{"compound": "alpha-NaS", "method": "PET-OMAD-S (machine-learned potential)", "volume [Å³ per atom]": 22, "expt.": "NaS (R-3m): volume 26.23 Å³/atom (diffraction)"}
{"compound": "TaN", "space_group": "P63/mmc", "method": "PET-OMat-S (machine-learned potential)", "volume [Å³ per atom]": 11, "expt.": "volume 9.89 Å³/atom (diffraction)"}
{"compound": "Hf2ZrSe6", "space_group": "C2/m", "method": "PBE+D3(BJ)", "volume [Å³ per atom]": 24}
{"compound": "Li2VBiO6", "space_group": "R3", "method": "PBEsol", "volume [Å³ per atom]": 11}
{"compound": "TaNbW2Se8", "space_group": "Pmm2", "method": "r2SCAN+D3(BJ)", "volume [Å³ per atom]": 21}
{"compound": "FeB-type TiSi", "space_group": "Pnma", "method": "SevenNet-l3i5 (machine-learned potential)", "volume [Å³ per atom]": 15}
{"compound": "ordered Cs0.5K1.5S3", "space_group": "Cm", "method": "PBEsol", "volume [Å³ per atom]": 28}
{"compound": "Y4AsPS3", "space_group": "P-6m2", "method": "PET-OMat-S (machine-learned potential)", "volume [Å³ per atom]": 25}
{"compound": "WC-type CrC", "method": "MACE-MPA-0 (machine-learned potential)", "volume [Å³ per atom]": 8}
{"compound": "rhombohedral ZnIn2S4", "space_group": "R3m", "method": "PBE+D3(BJ)", "volume [Å³ per atom]": 23, "expt.": "volume 22.65 Å³/atom (diffraction)"}
{"compound": "InGa3P4", "space_group": "Cm", "method": "PBEsol", "volume [Å³ per atom]": 21}
{"compound": "SiGe", "space_group": "Iba2", "method": "PBEsol", "volume [Å³ per atom]": 19}
{"compound": "cubic PdSe2", "method": "PBE", "volume [Å³ per atom]": 21, "expt.": "PdSe2 (Pbca): volume 21.20 Å³/atom (diffraction)"}
{"compound": "CdAs2", "space_group": "I4122", "method": "PET-OMat-S+D3(BJ) (machine-learned potential)", "volume [Å³ per atom]": 25}
{"compound": "rock-salt InP", "method": "PBE", "volume [Å³ per atom]": 21, "expt.": "InP (F-43m): volume 25.27 Å³/atom (diffraction)"}
{"compound": "HfTiZr2O8", "space_group": "P-1", "method": "PBEsol", "volume [Å³ per atom]": 12}
{"compound": "ordered SrSe0.5S0.5", "space_group": "P4/mmm", "method": "AM05", "volume [Å³ per atom]": 29}
{"compound": "MoAs2", "space_group": "C2/m", "method": "PET-MAD-S 1.6 (machine-learned potential)", "volume [Å³ per atom]": 17, "expt.": "MoAs2 (C2): volume 16.77 Å³/atom (diffraction)"}
{"compound": "ordered In0.5Ga0.5S", "space_group": "R3m", "method": "PBE+D3(BJ)", "volume [Å³ per atom]": 24}
{"compound": "ordered Ga0.2Al0.8As", "space_group": "I-4", "method": "GFN1-xTB (tight binding)", "volume [Å³ per atom]": 22}
{"compound": "Al2B2P3N", "space_group": "P3m1", "method": "PBE", "volume [Å³ per atom]": 14}
{"compound": "TiAl", "space_group": "P-6m2", "method": "EAM (force field)", "volume [Å³ per atom]": 17}
{"compound": "pyrite-type SnO2", "method": "MACE-MPA-0 (machine-learned potential)", "volume [Å³ per atom]": 11, "expt.": "SnO2 (P42/mnm): volume 11.91 Å³/atom (diffraction)"}
{"compound": "ZrWO5", "space_group": "Pm", "method": "r2SCAN", "volume [Å³ per atom]": 14}
{"compound": "Cd3SSe2", "space_group": "I-4m2", "method": "PBE", "volume [Å³ per atom]": 28}
{"compound": "IrCu", "space_group": "P-6m2", "method": "MACE-MPA-0 (machine-learned potential)", "volume [Å³ per atom]": 13}
{"compound": "ZnSb2", "space_group": "Pa-3", "method": "r2SCAN+D4", "volume [Å³ per atom]": 25}
{"compound": "LiCa2Ag3", "space_group": "P-3m1", "method": "PET-OMat-S (machine-learned potential)", "volume [Å³ per atom]": 24}
{"compound": "cubic CdTe", "method": "PET-MAD-S 1.6 (machine-learned potential)", "volume [Å³ per atom]": 35, "expt.": "volume 34.01 Å³/atom (diffraction)"}
{"compound": "Sr3ZrTi2O9", "space_group": "P-3m1", "method": "PBEsol", "volume [Å³ per atom]": 13}
{"compound": "Al6AsPN4", "space_group": "Cm", "method": "PBE", "volume [Å³ per atom]": 14}
{"compound": "wurtzite InN", "space_group": "P63mc", "method": "PBEsol", "volume [Å³ per atom]": 15, "expt.": "volume 15.39 Å³/atom (diffraction)"}